Simulation summary

RuNbO$_4$ (Cmmm, No. 65) (in the VNbO$_4$ lattice) was studied in PBEsol, where its density of states within about 0.2 eV of the Fermi energy equals 0.540 states/eV per atom, its spin polarization ratio near the Fermi energy equals -33.44 % and its largest atomic spin magnetic moment equals 0.679 μB.
Within PBE+D3, SbSBr (Pnma) (-1% biaxial strain in the (010) plane) (remark: doubtful: the k-points may have missed a band edge, or a crossing of bands) is found to have a CBM effective mass of 0.37 m₀.
Within EAM (force field), AgCuAl$_3$ (Cm, No. 8) (remark: doubtful: it relaxed to a cell whose proportions differ from the given one's by over 8%) is found to have a bulk elastic modulus of 113 GPa.
Within PET-OMAD-S (machine-learned potential), SnO$_2$ (P3$_2$21, No. 154) is found to have a mean atomic volume of 16.5 Å^3/atom. As measured, SnO2 (P42/mnm) has a volume of 11.91 Å³/atom (diffraction).
Fe7Co (C2/m) was studied in MACE-MPA-0 (machine-learned potential), where its lowest q = 0 optical phonon frequency ν$_{opt}$ (minus sign if imaginary) equals 117.0 cm⁻¹.
Ba$_3$ZrTi$_2$O$_9$ (Cmm2, No. 35) was studied in r²SCAN, where its formation energy from the elements equals -3.47 eV atom⁻¹.
Within r²SCAN, Ti$_2$Si$_2$N$_4$SO (Cm, No. 8) is found to have a theoretical min. direct gap of 2.434 eV.
Within PBEsol, SnGe7S2Se6 (Pm) is found to have a CBM effective mass of 0.23 m₀.
Within PBEsol, a two-dimensional crystal of ordered GaTe$_{0.5}$Se$_{0.5}$ (in-plane ε$_{xx}$ = ε$_{yy}$ = +1%) is found to have a theoretical electronic band gap of 1.23 eV.
Within HSE06, YSc$_6$GaN$_8$ (Pmm2, No. 25) is found to have a theoretical electronic band gap of 1.21 eV.
LaOs$_4$Sb$_{12}$ (Im$\bar{3}$, No. 204) (at 8 GPa) was studied in r²SCAN, where its length of lattice vector a equals 9.173 angstrom, its calculated density equals 10.16 g/cm³, its ⟨d$_{NN}$⟩ equals 2.641 angstrom, its minimum first-shell distance around Os equals 2.591 angstrom, its longest center-to-vertex distance in the Os coordination polyhedron equals 2.591 angstrom and its volume strain ε$_V$ equals -6.084 %. Experiment gives LaOs4Sb12 (Im-3) at ambient pressure a = 9.303 Å (X-ray diffraction).
cubic ZrO$_2$ (Fm$\bar{3}$m, No. 225) was studied in PBEsol (remark: without LO-TO splitting), where its highest optical phonon frequency at Γ equals 571 cm⁻¹. Measurements on ZrO2 (monoclinic, P21/c) find a highest zone-centre phonon of 757 cm⁻¹ (highest Raman-active mode, Raman spectroscopy).
Hg2Zn2TeSe3 (Fmm2) was studied in PET-OMat-S (machine-learned potential), where its mean atomic volume equals 28.5 Å^3/atom.
Within PBE, CdSnN$_2$ (P3m1, No. 156) (at 3 GPa) is found to have a length of lattice vector a of 3.531 angstrom, a c-axis lattice parameter of 5.918 angstrom, a calculated density of 6.734 g/cm³, a ⟨d$_{NN}$⟩ of 2.096 angstrom and an average first-shell bond length around the Sn site of 2.004 angstrom.
Within Tersoff (force field), a two-dimensional crystal of BN (in-plane ε$_{xx}$ = ε$_{yy}$ = +1.5%) (remark: without LO-TO splitting) is found to have a highest optical phonon frequency at Γ of 1573 cm⁻¹.
Within HSE06, h-YFeO$_3$ (P6$_3$/mmc, No. 194) (remark: not the ground state) is found to have a largest atomic spin magnetic moment of 4.221 μB.